First-principles data

crystal, symmetry, system, functional, V/N [Å³ per atom], lab value
ordered Zr0.25Ti0.75Si, #36, (100)-plane biaxial strain: +1.5%, DFT-PBE, 16, -
W2SSe3, P2/m, -, optB88-vdW, 21, -
In4GaBN6, #8, -, PET-MAD-S 1.6 (machine-learned potential), 13, -
tungsten iron nickel boride (W4FeNiB4), #12, -, DFT-PBEsol, 10, -
CdBiO2Cl, P21/m, -0.5% uniaxial strain along [001], PBE+D3(BJ), 19, "unstrained CdBiO2Cl (P21/m): volume 18.65 Å³/atom (293 K, diffraction)"
FePtNi6, Pmm2, -1.5% biaxial strain in the (001) plane, EAM (force field), 11, -
hexagonal cadmium sulfide, -, -, AM05, 25, volume 25.12 Å³/atom (diffraction)
cadmium indium scandium oxide (CdInScO4), #160, -, DFT-PBEsol, 14, -
BaSn2S3, Cmcm, -, DFT-PBE, 32, BaSn2S3 (P21/m): volume 26.70 Å³/atom (diffraction)
α-cesium chloride, #221, (001)-plane biaxial strain: +1.5%, DFT-PBE, 38, unstrained CsCl (Pm-3m): volume 35.04 Å³/atom (diffraction)
galena (lead sulfide), #225, -, DFT-r2SCAN, 26, "volume 25.98 Å³/atom (200 K, diffraction)"
scandium niobate (ScNbO4), #115, under 15 GPa, DFT-PBE, 10, -
HfTiSi4, P2/c, -, MACE-MPA-0 (machine-learned potential), 15, -
potassium platinum carbide (K2PtC2), #164, +3% strain applied along the [11-20] axis, PET-OMat-S (machine-learned potential), 25, -
In2AlBi3 intermetallic, #156, -, DFT (LDA), 35, -
fcc lithium, -, -, PET-OMAD-S (machine-learned potential), 20, volume 21.35 Å³/atom (diffraction)
molybdenum rhenium sulfide (MoReS4), #187, -, rev-vdW-DF2, 18, -
ordered Sn0.75Si0.25C, #215, -, DFT-PBE, 15, -
ordered Ge0.5Si2.5N4, #6, (100)-plane biaxial strain: -1.2%, DFT-PBEsol, 11, -
scandium lead tin oxide (Sc2PbSnO6), #123, -, vdW-DF-C09, 14, -
ordered HgBr0.5I0.5, #107, (110)-plane biaxial strain: +3%, SevenNet-0 (machine-learned potential), 40, -
CaCu5-type LaCo5, -, +0.5% strain applied along the [1-100] axis, MACE-MPA-0 (machine-learned potential), 15, unstrained LaCo5 (P6/mmm): volume 14.96 Å³/atom (diffraction)
indium aluminum nitride (InAl5N6), #8, -, DFT-r2SCAN, 11, -
ordered Si0.5Ge0.5, #156, (0001)-plane biaxial strain: +1.2%, GFN1-xTB (tight binding), 23, -